Computed values

According to SevenNet-l3i5 (machine-learned potential), Sr2CdSb2 (Cmc21) has an average volume per atom of 34.1 Å³ per atom. At the WC level, tetragonal NiAg$_3$ (P4/nmm, #129) (cell parameters taken from NiPt$_3$) shows a magnetic moment per atom of 0.09 Bohr magnetons per atom. According to AM05, rhombohedral Tl$_3$WO$_3$F$_3$ (R3, #146) (external pressure of 8 GPa) has a CBM effective mass of 0.64 m_e. According to GFN1-xTB (tight binding), zinc-blende SiGe (F-43m) (remark: without LO-TO splitting) has a top zone-centre optical mode of 332 cm^-1. In experiments on Si0.5Ge0.5 (diamond-type random alloy, Fd-3m), the highest zone-centre phonon is 490 cm⁻¹ (film, 300 K, Raman scattering). According to DFT (r2SCAN), monoclinic Cd$_2$Sn$_2$AsSb$_3$ (C2, #5) has a heat of formation of -0.10 eV/atom. According to DFT (r2SCAN), BAl2P2As (P3m1) has a heat of formation of -0.39 eV/atom. According to DFT-PBEsol, KAcCl4 (Fd-3m) has a ΔE relative to the P4/mmm configuration of 40.14 meV/atom. At the DFT (r2SCAN) level, a sheet of GeBiSbTe4 (+2.4% biaxial strain in its plane) shows a theoretical band gap of 0.31 eV. According to hybrid DFT (HSE06), hexagonal Na$_3$Sc$_3$Ga$_2$N$_6$ (P-6, #174) (+1.6% equibiaxial strain in (0001), other strain components zero) has a theoretical band gap of 0.78 eV. At the PET-OMAD-S (machine-learned potential) level, orthorhombic Ba$_4$SSe$_3$ (Cmmm, #65) shows a heat of formation of -2.05 eV/atom. According to DFT (r2SCAN), Y2Al3Si2 (C2/m) (-2.4% biaxial strain in the (100) plane) has a distance from silicon to the furthest atom in its first coordination sphere of 2.983 Å and a strain along the (100) plane normal of 1.170 %. At the HISS level, orthorhombic Ta$_3$W$_3$Mo$_2$ (Immm, #71) (under uniaxial strain of +1.2% in the [001] direction) shows a theoretical band gap of 0.00 eV. At the HLE17 level, trigonal CsMgIrCl$_6$ (P312, #149) shows a theoretical band gap of 2.60 eV. According to DFT (r2SCAN), orthorhombic Hf$_4$TiMo (Amm2, #38) (external pressure of 8 GPa) has an average volume per atom of 19.1 Å³ per atom. According to DFT-PBEsol, orthorhombic Mg$_2$CdY$_3$Cu$_3$ (Amm2, #38) ((001)-plane biaxial strain: -0.75%) has an electronic density of states near the Fermi level (within about 0.2 eV) of 0.794 states/eV per atom, an E(ε) − E(0) of 0.874 meV/atom and an avg. in-plane stress (+ = tension) of -0.821 GPa. At the DFT (r2SCAN) level, Li5HF4 (R-3m) (+1.5% biaxial strain in the (0001) plane) shows a CBM effective mass of 0.74 m_e.